DFT results

* Ga4B3N6P (R3m, #160): PET-OMat-S (machine-learned potential) V/N 10 Å³/atom
* Ti2ZrHfO8 (Cm, #8), -1.6% (001) biaxial strain: SevenNet-l3i5 (machine-learned potential) V/N 13 Å³/atom
* Sn3NiRu2La3 (P-62m, #189): SG4 V/N 22 Å³/atom
* Fe6CoW (Fmmm, #69): PET-OMat-S (machine-learned potential) V/N 11 Å³/atom
* LaYO3 (lanthanum yttriate) (Imma, #74), -1% (100) biaxial strain: DFT (PBEsol) V/N 15 Å³/atom
* TaSr4SbN2O6 (Amm2, #38): r2SCAN meta-GGA V/N 15 Å³/atom
* C5H8NO3PS (P21/c, #14): rVV10 V/N 10 Å³/atom [experimental value: volume = 10.47 Å³/atom (180 K, diffraction)]
* Cu3AsSe4 (P-43m, #215): PET-OMat-S (machine-learned potential) V/N 22 Å³/atom
* Ga2AlB2P5 (R3m), R3m order with 29% unlike pairs: DFT (PBEsol) V/N 17 Å³/atom
* CrP2Se6 (R3, #146), +1.5% (0001) biaxial strain: r2SCAN+rVV10 V/N 25 Å³/atom
* Co (cobalt metal) (Fm-3m, #225), [001] axis strained uniaxially by -3%: DFT-LDA V/N 10 Å³/atom [experimental value: unstrained Co (Fm-3m): volume = 11.17 Å³/atom (diffraction)]
* RhKSe2 (R-3m, #166), [0001] axis strained uniaxially by -1%: r2SCAN meta-GGA V/N 23 Å³/atom